With r²SCAN, we obtain for BaHf4N6 in Cmcm, No. 63 a volume of 13.6 Å³/atom.
Calculations on In2AlAsSe3 in Cm with r²SCAN+rVV10 yield a volume of 27.2 Å³/atom.
With r²SCAN+rVV10, we obtain for GeI3Br4 in Amm2, No. 38 a volume of 39.0 Å³/atom.
Calculations on Ba2CrNbO6 in P63/mmc, No. 194 with r²SCAN yield a volume of 13.4 Å³/atom.
In experiments on AgAlO2 (P63/mmc), the volume is 11.09 Å³/atom (diffraction). Calculations on α-silver aluminate with r²SCAN+rVV10 yield a volume of 10.9 Å³/atom.
With r²SCAN+rVV10, we obtain for CdCr2SeS3 in Imm2, No. 44 a volume of 19.9 Å³/atom.
With r²SCAN+rVV10, we obtain for CuCdGaS3 in P-4, No. 81 a volume of 20.4 Å³/atom.
Calculations on Sc3GeN2 in P63/mmc, No. 194 with revTPSS yield a volume of 13.9 Å³/atom.